Simulation summary

We ran DFT-r2SCAN on Heusler AlFe2Ti and found that its cell volume per atom is 12.1 A^3/atom. When Ga2Al3N4As (R3m, rhombohedral) is calculated with DFT-PBEsol, the cell volume per atom is 12.8 A^3/atom. We ran SCAN on Ag2Pt (I4/mmm, tetragonal) and found that its cell volume per atom is 16.1 A^3/atom. When Al4AsSb3 (P-4m2) (-1% uniaxial strain along [100]) is calculated with TPSS, the cell volume per atom is 28.0 A^3/atom. We ran r²SCAN+rVV10 on Sn3Te2I2 (C2/m) and found that its cell volume per atom is 36.6 A^3/atom. We ran DFT-PBEsol on Al3NP2 (Imm2) (at 20 GPa) and found that its cell volume per atom is 14.3 A^3/atom. When Zn2AuBa (R-3m, rhombohedral) is calculated with DFT-PBEsol, the cell volume per atom is 24.2 A^3/atom. When ScSb3Se4Te2 (Pm) is calculated with HSE06+D3(BJ), the cell volume per atom is 26.5 A^3/atom. We ran HSE06+D3 on Sr2TeBr2 (R-3m, rhombohedral) (uniaxial strain ∥ [0001]: +2.25%) and found that its cell volume per atom is 38.3 A^3/atom. When Al4GaBP6 (Cm, monoclinic) is calculated with GFN1-xTB (tight binding), the cell volume per atom is 19.9 A^3/atom. When Ca3SiO (Imma) is calculated with BEEF-vdW, the cell volume per atom is 21.3 A^3/atom. Measurements on Ca3SiO (Pnma) find a volume of 20.98 Å³/atom (diffraction). When CuIn2BiSe2 (I-4m2) is calculated with DFT-PBEsol, the cell volume per atom is 28.3 A^3/atom. When Nb2TaMoC2 (P3m1, trigonal) is calculated with r²SCAN+rVV10, the cell volume per atom is 13.6 A^3/atom. When Co3Cu (P4/mmm) is calculated with DFT-r2SCAN, the cell volume per atom is 11.0 A^3/atom. When MgHfZrAg (P4mm) is calculated with PET-OMat-S (machine-learned potential), the cell volume per atom is 21.2 A^3/atom. When Ag2MgSiSe4 (I-42m, tetragonal) is calculated with SevenNet-0 (machine-learned potential), the cell volume per atom is 23.9 A^3/atom. We ran PET-OMAD-S (machine-learned potential) on Pt2Al3 (P-3m1) and found that its cell volume per atom is 15.9 A^3/atom. We ran r²SCAN+D3(BJ)-ATM on WTiS2Te2 (P3m1, trigonal) and found that its cell volume per atom is 22.5 A^3/atom. When Al4Pt4V3Ta (P-43m, cubic) is calculated with DFT-r2SCAN, the cell volume per atom is 17.1 A^3/atom. When KRbH2F4 (I422) is calculated with PBE0, the cell volume per atom is 14.9 A^3/atom. When SnYLa2 (P4/mmm, tetragonal) is calculated with DFT-HSE06, the cell volume per atom is 30.9 A^3/atom. We ran DFT-r2SCAN on Ba2Fe2Rh2BiAs3 (C2) and found that its cell volume per atom is 22.0 A^3/atom. We ran SevenNet-l3i5 (machine-learned potential) on CsWBr6 (R-3m) (+1.5% biaxial strain in the (0001) plane) and found that its cell volume per atom is 39.3 A^3/atom. When Cu2SiS2Se (Imm2) is calculated with DFT-PBEsol, the cell volume per atom is 18.2 A^3/atom.